First-principles data

r²SCAN+D3(BJ)-ATM run on orthorhombic Zn2VO4 (Imma, orthorhombic), Au-on-Zn substitution (Au_Zn) (4-fold site), substituted fraction x = 1/8 finished: net spin magnetisation per cell = 3 Bohr magnetons, maximum site-projected spin moment = 0.718 Bohr magnetons
DFT (LDA) run on rhombohedral Tl2InWO3F3 (R3, rhombohedral) (remark: doubtful: the cell and its end members may not have kept one structure) finished: enthalpy of mixing ΔH_mix from the R3 end members Tl3WO3F3 and In3WO3F3 = 3.075 meV/atom
DFT-r2SCAN run on rhombohedral Sc4Rh2CoZn (R-3m, rhombohedral) finished: cell parameter a = 4.537 Å, unit-cell edge length c = 22.36 Å
DFT-PBEsol run on monoclinic Ca3Ag2Ge4 (C2/m, monoclinic), (010) slab, t_film = 4.4 Å finished: calculated energy band gap = 0.00 eV
DFT-HSE06 run on monoclinic ScVO4 (C2/c, monoclinic), Ru-on-vanadium substitution (Ru_V), substituted fraction x = 1/4 (remark: doubtful: it includes the strain energy of another functional's geometry) finished: substitution energy E_sub = 6.43 eV
r²SCAN+D3(BJ)-ATM run on trigonal MgCd5S2Te4 (P3m1, trigonal), P-on-Te substitution (PTe) (site 3 of 4), substituted fraction x = 1/12 (remark: doubtful) finished: net spin magnetisation per cell = 0.267 Bohr magnetons, maximum site-projected spin moment = 0.052 Bohr magnetons
DFT-PBEsol run on Hf2PtSe4Te2, neutral Te-on-Se antisite (site 2 of 4) in a sheet, 27-atom cell finished: ionization potential (IP) = 4.59 eV
EAM (force field) run on rhombohedral Co2Cu2Al (R-3m, rhombohedral), (10-11) slab, t_film = 4.4 Å finished: surface energy = 1.75 J/m²
DFT-HSE06 run on tetragonal MnAu4Ag (P4/mmm, tetragonal), (101) slab, t_film = 6.3 Å (remark: not the ground state) finished: workfunction = 4.67 eV
DFT-PBEsol run on hexagonal HfV6Sn6 (P6/mmm, hexagonal) finished: D(E) averaged from about 0.4 eV below to about 0.4 eV above EF = 0.657 states/eV per atom, isotropic shear modulus μ (Hill approximation) = 90.37 GPa, isotropic Young's modulus in the Voigt–Reuss–Hill (VRH) scheme = 223.1 GPa, C11 = 268.2 GPa, C12 = 87.79 GPa, C13 = 65.23 GPa
TM run on trigonal Ti6Pb2O (P-3m1, trigonal), Ge-on-Pb substitution (GePb), substituted fraction x = 1/6 finished: D(E) averaged from about 0.4 eV below to about 0.4 eV above EF = 0.972 states/eV per atom
DFT-r2SCAN run on orthorhombic VTe4 (Cccm, orthorhombic), neutral vanadium-site vacancy (v_V), periodic cell with 30 atoms finished: mean radial displacement of the defect's first coordination shell (positive outward) = -0.034 Å, max. displacement of host atoms = 0.447 Å
DFT-r2SCAN run on tetragonal HfCuGe2 (P4/nmm, tetragonal), (101) slab, t_film = 10.4 Å finished: calculated energy band gap = 0.00 eV; vs experimental value: bulk HfCuGe2 (P4/nmm): band gap 0 eV (a metal, no gap)
rVV10 run on trigonal ScGeSb3Te7 (P3m1, trigonal), Si-on-Sb substitution (SiSb) (site 3 of 3), substituted fraction x = 1/9 (remark: doubtful: the moment doesn't fit the electron count, so bands are partly filled on this k-mesh) finished: net spin magnetisation per cell = 0.549 Bohr magnetons, maximum site-projected spin moment = 0.068 Bohr magnetons
DFT-HSE06 run on Nb2Co7, (001) film, roughly 12 angstroms thick (remark: doubtful) finished: workfunction = 4.57 eV
DFT-r2SCAN run on Ta2Mo3S10, sheet finished: calculated maximum bandgap in the neighbourhood of the Fermi energy = 1.142 eV, calculated energy separation between the highest filled and lowest empty states = 0.000 eV
DFT (LDA) run on triclinic ZnTiO3 (P-1, triclinic), (100) slab, t_film = 9.9 Å finished: ionization potential (IP) = 6.90 eV
DFT-PBEsol run on CoNiCu3Al5 (P4mm), Cd substituting for Al (site 5 of 5), 1 in 20 finished: D(E) averaged from about 0.4 eV below to about 0.4 eV above EF = 0.286 states/eV per atom, spin polarization ratio near the Fermi energy = -5.38 %, net spin magnetisation per cell = 2.034 Bohr magnetons, maximum site-projected spin moment = 0.555 Bohr magnetons
SevenNet-l3i5 (machine-learned potential) run on Mg3ScPt12 (P4/mmm), neutral Pt vacancy (site 3 of 5), 32-atom cell, from the pure elements finished: energy of formation = 1.52 eV
DFT-PBEsol run on tetragonal Fe2ZnAl (I4/mmm, tetragonal), Hg-on-Zn substitution (HgZn), substituted fraction x = 1/9 finished: D(E) averaged from about 0.4 eV below to about 0.4 eV above EF = 0.766 states/eV per atom, spin polarization ratio near the Fermi energy = -58.21 %, net spin magnetisation per cell = 36.72 Bohr magnetons, maximum site-projected spin moment = 2.133 Bohr magnetons
DFT-PBEsol run on Li3TbBi2 (P-3m1), (11-20) surface, 9.2 Å film finished: surface energy = 0.73 J/m²
r²SCAN+D3(BJ) run on trigonal BaIrSbO6 (P312, trigonal), (11-20) slab, t_film = 10.6 Å finished: ionization potential (IP) = 5.46 eV
HSE06+D3(BJ) run on hexagonal NbSe2 (P63/mmc, hexagonal), As-on-Nb substitution (AsNb) (site 1 of 2), substituted fraction x = 1/12 (remark: doubtful: it includes the strain energy of another functional's geometry) finished: substitution energy E_sub = 3.57 eV
r²SCAN+D4 run on rutile MgF2, (110) slab, t_film = 9.8 Å finished: ionization potential (IP) = 9.21 eV
AM05 run on monoclinic MgPt5Pd2 (C2/m, monoclinic), In-on-Pd substitution (InPd), substituted fraction x = 1/8 finished: D(E) averaged from about 0.4 eV below to about 0.4 eV above EF = 0.888 states/eV per atom
DFT-PBEsol run on tetragonal MnAuAg (I4mm, tetragonal), (100) slab, t_film = 5.0 Å finished: D(E) averaged from about 0.2 eV below to about 0.2 eV above EF = 0.601 states/eV per atom, spin polarization ratio near the Fermi energy = -28.83 %, maximum site-projected spin moment = 4.185 Bohr magnetons
rVV10 run on TiSn4S9Se (Cm), sheet, 1 layer finished: cleavage energy = 0.35 J/m²
DFT-HSE06 run on Sc2Pd2Ag (P4/mbm), neutral Sc-on-Ag antisite, 30-atom cell, from the pure elements (remark: doubtful: it includes the strain energy of another functional's geometry) finished: energy of formation = -0.36 eV
rev-vdW-DF2 run on cubic RhPtGe (F-43m, cubic), neutral Rh antisite on the Ge site (RhGe), pure-element reservoirs, 24-atom supercell (remark: doubtful: it includes the strain energy of another functional's geometry) finished: energy of formation = 3.34 eV
DFT-HSE06 run on tetragonal ScPt2Si2 (P4/nmm, tetragonal), Ti-on-Sc substitution (TiSc), substituted fraction x = 1/8 finished: D(E) averaged from about 0.4 eV below to about 0.4 eV above EF = 0.336 states/eV per atom
DFT-r2SCAN run on trigonal Hf3Ni4Si2 (P31m, trigonal) finished: D(E) averaged from about 0.4 eV below to about 0.4 eV above EF = 0.700 states/eV per atom
SevenNet-l3i5 (machine-learned potential) run on monoclinic SnGe5 (Cm, monoclinic), neutral Sn-site vacancy (VSn) (site 2 of 2), 36-atom cell, Ge-rich growth conditions finished: energy of formation = 1.48 eV